Calculated properties

In2AlGaSe6 (P1), +0.75% uniaxial strain along [001] by PBEsol → average volume per atom 26.6 A^3/atom
PdAuAl₂ (#123) by LDA → average volume per atom 14.6 A^3/atom
Cr₂Mn (#12), ε_biax = +1.5% in the (010) plane by MEAM (force field) → average volume per atom 12.4 A^3/atom
ReNiSn (F-43m) by MS-PBEl → average volume per atom 16.8 A^3/atom
A15 V₃Sn, ε_[111] = -2.4%, uniaxial by PET-MAD-S 1.6 (machine-learned potential) → average volume per atom 14.9 A^3/atom; vs observed: unstrained V3Sn (Pm-3n): volume = 15.23 Å³/atom (diffraction)
Te2PtS6 (C2/m) by r2SCAN+D3(BJ) → average volume per atom 23.7 A^3/atom
CuGa₂PS₂ (#119), ε_[001] = +1.5%, uniaxial by MACE-MPA-0 (machine-learned potential) → average volume per atom 19.9 A^3/atom
IrNi₆Ag (#123) by HSE06 → average volume per atom 12.3 A^3/atom
BaSrHfS₄ (#65), ε_biax = +1% in the (001) plane by PBEsol → average volume per atom 26.2 A^3/atom
B8 MgTe, ε_biax = +4.5% in the (0001) plane by TPSS → average volume per atom 28.3 A^3/atom; vs observed: unstrained MgTe (P63mc): volume = 33.00 Å³/atom (diffraction)
C₈H₇ClO₂Ru (#2) by r2SCAN+D3(BJ) → average volume per atom 11.5 A^3/atom
MnNi₇ (#225), pressurized to 8 GPa by HSEsol → average volume per atom 10.4 A^3/atom
BiSb₃S₂Se₂Te₂ (#6) by r2SCAN+D3(BJ) → average volume per atom 29.1 A^3/atom
UPTe (#129) by N12 → average volume per atom 22.2 A^3/atom; vs observed: UPTe (I4/mmm): volume = 23.85 Å³/atom (diffraction)
DyAgCu₃Au (#160) by PBEsol → average volume per atom 15.7 A^3/atom
Na₃Ag₃As₂ (#166), ε_[11̄00] = +2.4%, uniaxial by PET-OMAD-S (machine-learned potential) → average volume per atom 22.8 A^3/atom
TlPbI₂Br (#47), pressurized to 1.5 GPa by r²SCAN → average volume per atom 40.0 A^3/atom
CoCuAl₂ (#139), ε_[110] = +2%, uniaxial by PBEsol → average volume per atom 12.1 A^3/atom
CoNiSn (#189) by r²SCAN → average volume per atom 13.7 A^3/atom; vs observed: CoNiSn (P63/mmc): volume = 12.76 Å³/atom (diffraction)
YbFCl (#129) by r²SCAN (remark: doubtful: two programs disagree under PBEsol) → average volume per atom 15.7 A^3/atom
Mg₂Zn₅O₇ (#44), Imm2 atomic arrangement with 29% mixed pairs by PBEsol → average volume per atom 11.9 A^3/atom
ordered Sn₀.₂₅Ge₀.₅Si₀.₂₅O₂ (#65), ε_[010] = +0.8%, uniaxial by rigid-ion Morse (force field) → average volume per atom 9.8 A^3/atom
Fe₃B (#62), ε_[001] = +1.5%, uniaxial by MACE-MPA-0 (machine-learned potential) → average volume per atom 9.8 A^3/atom
CoAuSn (I4/mmm) by r²SCAN → average volume per atom 17.1 A^3/atom
Ag₂AlH₅ (#123) by PBEsol → average volume per atom 10.3 A^3/atom
CoPd (#51), ε_biax = +3% in the (001) plane by PBEsol → average volume per atom 13.1 A^3/atom
Ti₂NbMoSe₈ (#8), ε_biax = +1.5% in the (100) plane by rVV10 → average volume per atom 22.9 A^3/atom
Si₂SO₃ (#5), C2 atomic arrangement with 38% mixed pairs by r²SCAN → average volume per atom 16.0 A^3/atom
PtCo₃Al₄ (#123), ε_[110] = -0.75%, uniaxial by r²SCAN → average volume per atom 12.0 A^3/atom
Ag₇Ga (#69) by r²SCAN → average volume per atom 17.1 A^3/atom
BaInGaO₄ (#74) by r²SCAN → average volume per atom 14.7 A^3/atom
CaTi₂O₅ (#2) by rigid-ion Morse (force field) → average volume per atom 12.5 A^3/atom